First-principles data

With PBE+D3(BJ), we obtain for trigonal H$_{2}$CdO$_{2}$ in #164 (under uniaxial strain of -1% in the [0001] direction) (remark: without LO-TO splitting) a highest-frequency Γ mode without LO–TO splitting of 3683 cm^-1. Measurements on unstrained H2CdO2 (P-3m1) find a highest zone-centre phonon of 3607 cm⁻¹ (powder, infrared absorption).
With rev-vdW-DF2, we obtain for rhombohedral SnSb$_{2}$Te$_{4}$ in #166 (under uniaxial strain of -2.4% in the [11$\bar{2}$0] direction) an energy relative to the unstrained structure of 3.069 meV atom⁻¹ and an applied uniaxial stress (σ > 0 for tension) of -1.261 GPa.
With DFT (PBEsol), we obtain for rhombohedral Zn$_{3}$InGaO$_{6}$ in #160 (under uniaxial strain of +3.6% in the [1$\bar{1}$00] direction) a lattice constant c of 40.96 Å, a D$_{calc}$ of 6.061 g cm⁻³, a mean NN distance of 1.971 Å, a minimum first-shell distance around Zn of 1.948 Å, a maximum distance from Zn to its first-shell neighbors of 2.009 Å and an average strain perpendicular to the loading direction of -1.236 %.
Calculations on akimotoite (MgSiO$_{3}$) (+3% (0001) biaxial strain) with rigid-ion Morse (force field) yield an energy relative to the unstrained structure of 22.01 meV atom⁻¹ and a mean in-plane normal stress in the tension-positive convention of 11.60 GPa.
Calculations on HfZrO4 in Pc (-0.8% biaxial strain in the (001) plane) with HSE06@PBE yield a computed E$_{g}$ (direct) of 6.254 eV.
With SevenNet-l3i5 (machine-learned potential), we obtain for hexagonal Zn$_{2}$Al$_{2}$O$_{5}$ in #194 a formation energy from the elements of -2.2 eV atom⁻¹.
Calculations on AlVGe2 in R3m with DFT-LDA (remark: doubtful) yield a DOS near E$_{F}$ (about ±0.2 eV) of 0.686 states/eV per atom.
Calculations on Li4AsH in I41/a with PBE+D3 yield a directionally averaged hole effective mass (harmonic mean) of 0.938 mₑ, a modulus of rigidity (Hill average) of 12.95 GPa, a Young's modulus E in the Hill approximation of 34.28 GPa, a C$_{11}$ of 43.27 GPa and a C$_{12}$ of 26.03 GPa.
With r2SCAN meta-GGA, we obtain for monoclinic TaNb$_{2}$N$_{3}$ in #8 an average volume per atom of 11 Å3/atom.
Calculations on trigonal ScInAlN$_{3}$ in #156 (+0.5% (0001) biaxial strain) with DFT (PBEsol) yield a computed bandgap of 1.6 eV.
With PET-OMat-S (machine-learned potential), we obtain for trigonal Ta$_{2}$CrMoP$_{4}$ in #156 a modulus of rigidity (Hill average) of 119.1 GPa, a Young's modulus E in the Hill approximation of 296.7 GPa, a C$_{11}$ of 282.6 GPa, a C$_{12}$ of 111.3 GPa, a C$_{13}$ of 145.7 GPa and a C$_{33}$ of 428.0 GPa.
With PW91, we obtain for PtCu3 in Pm-3m a DOS near E$_{F}$ (about ±0.2 eV) of 0.446 states/eV per atom.
Calculations on cubic La$_{2}$O$_{3}$ in #206 (+0.8% (111) biaxial strain) with PET-MAD-S 1.6 (machine-learned potential) yield an average volume per atom of 18 Å3/atom. Experiment gives unstrained La2O3 (Ia-3) a volume of 18.62 Å³/atom (diffraction).
Calculations on monoclinic Li$_{7}$VAs$_{4}$ in #15 with HSE06 hybrid DFT yield a computed bandgap of 1.7 eV.
Calculations on tetragonal BaTi$_{3}$O$_{6}$ in #123 (under 12 GPa) with DFT (PBEsol) yield a maximum site-projected spin moment of 1.413 μ_B.
With GFN1-xTB (tight binding), we obtain for alpha-Si$_{3}$N$_{4}$ in #159 an average volume per atom of 11 Å3/atom. Experimentally, it has a volume of 10.49 Å³/atom (diffraction).